Within r2SCAN meta-GGA, Al8CePd2 (C2/m, no. 12) is found to have an average volume per atom of 17.7 Å^3/atom.

Within r2SCAN meta-GGA, ordered Ba$_{1.5}$Sr$_{1.5}$Ga$_{2}$ (Amm2) is found to have an average volume per atom of 37.0 Å^3/atom.

Within r2SCAN meta-GGA, CaAg$_{4}$Zn$_{2}$Al (R$\bar{3}$m) is found to have an average volume per atom of 18.6 Å^3/atom.

Within r2SCAN meta-GGA, Zr5TiRh6 (C2/m) is found to have an average volume per atom of 17.5 Å^3/atom.

Hf$_{3}$IrCu$_{2}$Al$_{3}$ (P$\bar{6}$2m) was studied in r2SCAN meta-GGA, where its average volume per atom equals 16.4 Å^3/atom.

Within r2SCAN meta-GGA, ScIrSn (P6$_{3}$/mmc) is found to have an average volume per atom of 18.5 Å^3/atom.

RbMgScTe3 (P21/m) was studied in r2SCAN+rVV10, where its average volume per atom equals 34.5 Å^3/atom.

ZnCoF$_{5}$ (P2$_{1}$/c) was studied in r2SCAN+U, where its average volume per atom equals 11.9 Å^3/atom.

When Sr2Sn (Pnma) is measured, the volume is 37.95 Å³/atom (diffraction). Sr$_{2}$Sn (Fm$\bar{3}$m) was studied in r2SCAN meta-GGA, where its average volume per atom equals 42.8 Å^3/atom.

Within r2SCAN+rVV10, Fr2US3 (C2/m) is found to have an average volume per atom of 33.8 Å^3/atom.

Within r2SCAN+U, MnNpO$_{4}$ (Cmmm) is found to have an average volume per atom of 12.8 Å^3/atom.

Fr$_{2}$KGdBr$_{6}$ (Fm$\bar{3}$m) was studied in r2SCAN+rVV10, where its average volume per atom equals 40.2 Å^3/atom.

Within r2SCAN meta-GGA, Ni$_{2}$CuAl$_{3}$ (P4/mmm) is found to have an average volume per atom of 12.1 Å^3/atom.

Within r2SCAN meta-GGA, NaCr2CmO8 (I-4m2) is found to have an average volume per atom of 13.8 Å^3/atom.

CsNaGa2H8 (R-3) was studied in r2SCAN meta-GGA, where its average volume per atom equals 16.7 Å^3/atom.

FeRh5Al6 (Immm) was studied in r2SCAN meta-GGA, where its average volume per atom equals 12.9 Å^3/atom.